DFT results

Calculations on Sn on the In site in hexagonal InMg3 (P63/mmc, no. 194) (1/12 substitution) with vdW-DF2 yield a density of electronic states g(E) within roughly 0.4 eV on either side of the Fermi level of 0.431 states/eV per atom.

Calculations on Ag substituting for In in YInO3 (Pnma) (1 in 8) with r2SCAN+D3(BJ) yield a computed occupied-unoccupied gap of 0.739 eV.

With MACE-MPA-0 (machine-learned potential), we obtain for Mg2ScZn (I4/mmm) a ΔHf of -0.17 eV per atom.

Calculations on a freestanding sheet of TiGeTe4 with r2SCAN+D3(BJ) yield an E_vac − E_CBM of 4.14 eV.

When Sc6AgTe2 (Pnma) is measured, the volume is 23.34 Å³/atom (diffraction). Calculations on Sc6AgTe2 (P-62m) with PET-OMat-S (machine-learned potential) yield a volume per atom of 22.9 Å³/atom.

Calculations on tetragonal KRbBrI(110) (P4/mmm, no. 123) (thickness t = 6.9 Å) with DFT (LDA) (remark: doubtful: it includes the strain energy of another functional's geometry) yield a specific surface energy of 0.15 J m⁻².

Calculations on MoMn2Al (P4/mmm) with DFT-r2SCAN (remark: doubtful; without LO-TO splitting) yield a highest Γ-point phonon frequency of 298 cm^-1.

Calculations on monoclinic Co2Ge3O8 (C2/m, no. 12) with DFT-r2SCAN yield a largest local magnetic moment (spin contribution) of 2.591 μB.

With HSE12s, we obtain for hexagonal Al3NiY3Ge2(10-10) (P-62m, no. 189) (thickness t = 17.9 Å) a computed bandgap energy of 0.00 eV.

With optB88-vdW, we obtain for a neutral vacant Rh site (site 2 of 3) in monoclinic In6NiRh5 (P2/m, no. 10) (24-atom supercell) a density of electronic states g(E) within roughly 0.4 eV on either side of the Fermi level of 0.472 states/eV per atom.

With DFT-r2SCAN, we obtain for orthorhombic ZrSc2O(100) (Cmmm, no. 65) (thickness t = 4.8 Å) a work function of 3.48 eV.

Calculations on NbMoN2 (Pmma) with DFT-r2SCAN yield an a of 5.745 Å, a unit-cell parameter b of 2.907 Å and a unit-cell edge length c of 4.974 Å.

With DFT (LDA), we obtain for orthorhombic Ru2B3C (Fmm2, no. 42) (remark: doubtful: the cell and its end members may not have kept one structure) an E_mix (ref. RuB2 and RuC2, both Pmmn) of 130.7 meV per atom.

With mTASK, we obtain for a neutral vacant Nb site in rhombohedral Ti2WNbC4 (R-3m, no. 166) (32-atom supercell) a density of electronic states g(E) within roughly 0.4 eV on either side of the Fermi level of 0.241 states/eV per atom.

Calculations on monoclinic ZnCsAs(010) (C2/m, no. 12) (thickness t = 8.3 Å) with TM yield a computed bandgap energy of 0.86 eV.

Calculations on a freestanding sheet of trigonal RuLi2Br6 (P-31m, no. 162) (1L) with HSE06+D3(BJ) (remark: doubtful: the cells may be in different spin or electronic states, so their differences needn't come from the stated change) yield an E_vac − E_CBM of 5.98 eV.

Calculations on orthorhombic Ga13AlIn2Sb16 (Amm2, no. 38) with TPSSh yield a computed largest spacing between adjacent energy levels near the Fermi level of 0.566 eV and a computed occupied-unoccupied gap of 0.566 eV.

Calculations on the (100) surface of Zr4NbN4 (I4/m) (3.5 Å film) with DFT-r2SCAN yield a computed bandgap energy of 0.00 eV.

With DFT-PBEsol, we obtain for Zn substituting for Pt (site 2 of 3) in Pt3Al (P4/mbm) (1 in 24) a density of electronic states g(E) within roughly 0.4 eV on either side of the Fermi level of 0.454 states/eV per atom.

With DFT-r2SCAN, we obtain for Al2PBi (I-42d) an a of 5.923 Å and a unit-cell edge length c of 11.67 Å.

With DFT-r2SCAN, we obtain for the (100) surface of BaGa3Al (I4mm) (6.8 Å film) a computed bandgap energy of 0.00 eV.

With DFT-r2SCAN, we obtain for a neutral vacant Pd site (site 2 of 2) in hexagonal Pd6YCa (P-6m2, no. 187) (pure-element reservoirs, 24-atom supercell) a defect formation energy of 1.09 eV.

Calculations on a freestanding sheet of monoclinic ZrSn2F8 (C2/m, no. 12) (2L) with r2SCAN+rVV10 (remark: doubtful) yield an orientationally averaged effective hole mass (harmonic average) of 2.053 m_e.

Calculations on a neutral Sc-on-Y antisite (site 2 of 2) in monoclinic AlSc2Y3N6 (C2/m, no. 12) (pure-element reservoirs, 36-atom supercell) with DFT-r2SCAN yield a defect formation energy of -0.54 eV.

With PET-OMat-S (machine-learned potential), we obtain for tetragonal Ag2MgGeSe4(100) (I-4, no. 82) (thickness t = 8.9 Å) a specific surface energy of 0.39 J m⁻².

With DFT-PBEsol, we obtain for cubic Al12Co(001) (Im-3, no. 204) (thickness t = 11.1 Å) (remark: doubtful: the k-mesh, or the interpolation on it, may be too coarse) a density of electronic states g(E) within roughly 0.2 eV on either side of the Fermi level of 0.396 states/eV per atom.

Calculations on monoclinic Al3Ga2SbP4 (Cm, no. 8) with DFT-HSE06 yield a ΔHf of -0.54 eV per atom.

Calculations on monoclinic Bi2BaO4 (C2/m, no. 12) with PET-OMat-S+D3(BJ) (machine-learned potential) yield a volume per atom of 19.3 Å³/atom.

With DFT-r2SCAN, we obtain for Pd on the Cu site in tetragonal Al2CuNb (P4/mmm, no. 123) (1/8 substitution) an a of 3.983 Å, a unit-cell edge length c of 3.749 Å, a doped-site bond distance d_avg, averaged over the 12 nearest neighbours of 2.773 Å and a ΔV_atom/V_atom of 0.745 %.

Calculations on orthorhombic CuCa2O3 (Immm, no. 71) with DFT-HSE06 yield a density of electronic states g(E) within roughly 0.4 eV on either side of the Fermi level of 0.098 states/eV per atom.

Calculations on In on the Hg site in monoclinic Ga2HgS2Se2 (C2, no. 5) (1/5 substitution) with DFT-HSE06 yield a computed largest spacing between adjacent energy levels near the Fermi level of 1.997 eV and a computed occupied-unoccupied gap of 0.000 eV.

Calculations on the (11-20) surface of MoRhCo2 (P3m1) (5.3 Å film) with DFT-r2SCAN yield a net spin moment of 0.99 μ_B/atom.